1. Mg3Cd2Se5 (I-4m2): r2SCAN+rVV10 volume 26.9 Å³ per atom
2. Ga2Te3 (Cc): HSE06+D3 volume 29.6 Å³ per atom
3. Mg$_{2}$ZnO$_{3}$ (P$\bar{3}$m1, #164): DFT (r2SCAN) volume 9.4 Å³ per atom
4. MnInAlSe$_{4}$ (I$\bar{4}$, #82): DFT (r2SCAN) volume 27.1 Å³ per atom
5. La$_{5}$Ru$_{19}$P$_{12}$ (P$\bar{6}$2m, #189): DFT (r2SCAN) volume 15.4 Å³ per atom
6. Ba$_{2}$Sr$_{6}$Ni (Fm$\bar{3}$m, #225): DFT (r2SCAN) volume 51.9 Å³ per atom
7. Ni$_{3}$In$_{2}$O$_{8}$ (C2/m, #12): DFT (r2SCAN) volume 10.7 Å³ per atom
8. Sc$_{5}$Te (P4/mmm, #123): r2SCAN+rVV10 volume 23.8 Å³ per atom
9. TlAg$_{7}$Al$_{8}$S$_{16}$ (I$\bar{4}$, #82): DFT (r2SCAN) volume 21.8 Å³ per atom
10. Ca$_{3}$NiTi$_{8}$F$_{40}$ (Cm, #8): PBE0 volume 15.8 Å³ per atom
11. rock-salt lanthanum phosphide: r2SCAN+rVV10 volume 27.7 Å³ per atom [lab value: volume = 27.18 Å³/atom (diffraction)]
12. Mg$_{7}$CdZn$_{56}$O$_{64}$ (Cm, #8): DFT (r2SCAN) volume 11.9 Å³ per atom